Computed values

* NdZn3As3 (space group P63/mmc): r²SCAN formation energy -0.68 eV/atom
* Eu2CH2 (space group P-3m1): r²SCAN formation energy -0.14 eV/atom
* hexagonal VCo<sub>2</sub>B<sub>6</sub> (space group P6/mmm): r²SCAN formation energy -0.17 eV/atom
* rhombohedral MnTcO<sub>3</sub> (space group R3c): HSE06 formation energy -1.72 eV/atom
* Fe3ZnB2 (space group C2/m): r²SCAN formation energy -0.17 eV/atom
* beta-Li<sub>3</sub>PO<sub>4</sub>: r²SCAN formation energy -2.59 eV/atom; vs experiment: formation enthalpy = -2096 kJ/mol (powder, 298.15 K, evaluated thermochemical data)
* layered LiVO2 (space group R-3m): r2SCAN+U formation energy -2.48 eV/atom
* monoclinic MnB<sub>2</sub>O<sub>4</sub> (space group C2): r2SCAN+U formation energy -2.47 eV/atom
* orthorhombic AgScSe<sub>2</sub> (space group P2<sub>1</sub>2<sub>1</sub>2<sub>1</sub>): r²SCAN formation energy -1.26 eV/atom
* CsAgNiF6 (space group Imma): r2SCAN+U formation energy -2.04 eV/atom
* rhombohedral TlO (space group R-3m): r²SCAN formation energy -0.71 eV/atom
* BaFe4S5 (space group C2/m): r²SCAN formation energy -0.92 eV/atom
* cubic Sr<sub>3</sub>Cr<sub>2</sub>Ir<sub>2</sub>O<sub>12</sub> (space group Pn-3m): r²SCAN formation energy -2.02 eV/atom
* Ag5Fe3Al2S10 (space group C2): r²SCAN formation energy -0.61 eV/atom
* triclinic SiC<sub>2</sub>F<sub>5</sub> (space group P-1): r²SCAN formation energy -2.38 eV/atom
* Li3Ni5Si2 (space group R-3m): r²SCAN formation energy -0.37 eV/atom
* hexagonal AuCd (space group P6/mmm): r²SCAN formation energy -0.17 eV/atom; vs experiment: AuCd (phase not stated): formation enthalpy = -9.28 kcal/mol, or -0.201 eV/atom (298.15 K)
* Ca2CO4 (space group Fddd): r2SCAN+rVV10 formation energy -2.52 eV/atom
* monoclinic CuCrO(PO<sub>4</sub>) (space group C2/c): PBE+U formation energy -2.05 eV/atom
* Lu2(CN2)3 (space group P6/mmm): GGA-PBE formation energy -0.74 eV/atom
* I-AuBr (space group I41/amd): r2SCAN+D4 formation energy -0.11 eV/atom; vs experiment: AuBr (phase not stated): formation enthalpy = -14.2 kJ/mol (298 K)
* monoclinic ZrIrH<sub>6</sub>Te (space group C2/m): r²SCAN formation energy -0.29 eV/atom
* monoclinic Cs<sub>2</sub>TlCuF<sub>6</sub> (space group C2/m): r²SCAN formation energy -2.37 eV/atom
* 2H-WTe<sub>2</sub>: r2SCAN+rVV10 formation energy -0.08 eV/atom; vs experiment: WTe2 (Pmn21): formation enthalpy = -38 kJ/mol (single crystal, 298.15 K, fluorine combustion calorimetry)